BaAg2GeSe4 (I-42m) by DFT (LDA) => average DOS within approximately ±0.2 eV of the Fermi level 0.018 states/eV per atom
Ba2GdSbO6 double perovskite by HSE06+BSE (remark: doubtful) => Eb^exc of the direct-exciton ground state 0.713 eV, n_BSE(589 nm) 2.042
ordered Hg0.4Cd0.6S0.8Se0.2 (I-4m2) by DFT-HSE06 => mass density 5.941 g/cm³, mean NN distance 2.569 angstrom, cell parameter a 4.215 angstrom, unit-cell parameter c 29.75 angstrom, average distance from the Cd site to its 4 nearest neighbors 2.586 angstrom
Y2Ni2Zn (Immm), +2.25% shear strain between [100] and [010] by r2SCAN+rVV10 => average DOS within approximately ±0.2 eV of the Fermi level 0.619 states/eV per atom, ΔE vs. the undeformed cell 1.564 meV/atom, shearing stress (τ) 1.233 GPa
VFeCoSi (P4222) by PET-OMat-S (machine-learned potential) => formation energy -0.36 eV per atom
HfTiO4 (Cmmm) by WC => formation energy -3.27 eV per atom; vs observed: HfTiO4 (orthorhombic alpha-PbO2 type, disordered, Pbcn): formation enthalpy -2034 kJ/mol (powder, 298 K, oxide-melt solution calorimetry with tabulated oxide enthalpies)
CaSiF6 (R-3), -2% strain applied along the [0001] axis by DFT-HSE06 => unit-cell parameter c 13.41 angstrom, mean NN distance 1.764 angstrom, distance from fluorine to the closest atom in its first coordination shell 1.693 angstrom, maximum distance from F to its first-shell neighbors 1.693 angstrom; vs observed: unstrained CaSiF6 (R-3): a = 5.35, c = 13.583 Å (laboratory powder X-ray diffraction)
NiCO3 (R-3c), [1-100] axis strained by +2%, remaining dimensions unchanged by MACE-MPA-0 (machine-learned potential) (remark: not the ground state) => ΔE vs. the undeformed cell 2.773 meV/atom, uniaxial stress (tension positive) 4.775 GPa
CuIn5S4Se4 (P-42m) by DFT-PBEsol => me* 0.08 mₑ
SnSeO (P31), +1% biaxial strain parallel to (0001) by MACE-MPA-0+D3(BJ) (machine-learned potential) => volume 24.8 A^3/atom
Au2AgCu2In (P3m1) by DFT-PBEsol => formation energy -0.02 eV per atom
Au3Cu (Pmmn) by r2SCAN+SOC => calculated electronic band gap 0.00 eV; vs observed: Au3Cu (ordered L1_2, Pm-3m): band gap 0 eV (metallic, no gap)
K4Au2PBi (Amm2), +1% strain applied along the [100] axis by DFT-PBEsol => volume 31.4 A^3/atom
O (P41212), pressurized to 2 GPa by PBEsol+D3 => maximum local spin moment 1.000 Bohr magnetons
Nb4P5 (I4/m), -1% biaxial strain parallel to (001) by PET-OMat-S (machine-learned potential) => volume 16.9 A^3/atom
TaIr (Pm-3m) by DFT (LDA) => average DOS within approximately ±0.2 eV of the Fermi level 1.316 states/eV per atom, average band velocity magnitude at EF 4.915 10⁵ m/s
HfZrTiTe6 (Cm), +1% strain applied along the [010] axis by DFT (LDA) => calculated electronic band gap 0.00 eV
ScSn2TaO6 (Fm-3m) by SCAN => power reflection coefficient at 589 nm 24.40 %, index of refraction n for 589 nm light 2.952, optical extinction coefficient at a wavelength of 589 nm 0.012, index of refraction n for 193 nm light 1.993, optical extinction coefficient at a wavelength of 193 nm 2.239
C10H14O4Pt (P-1) by DFT-HSE06 => calculated direct gap Eg,dir 3.657 eV
Zr4HfAlN6 (C2/m), -0.5% biaxial strain parallel to (001) by DFT-r2SCAN => volume 12.8 A^3/atom
TaC2 (P6/mmm) by DFT-HSE06 (remark: doubtful: it includes the strain energy of another functional's geometry) => formation energy 1.47 eV per atom
ZrMoSi2C4 (P3m1), ordering with P3m1 symmetry, 10% of pairs unlike by PET-MAD-S 1.6 (machine-learned potential) => formation energy 0.01 eV per atom
Cs2PuO2F4 (C2/m) by SevenNet-0 (machine-learned potential) => bulk modulus 21 GPa
CsRb2CdF5 (Immm) by DFT-HSE06 => calculated electronic band gap 6.23 eV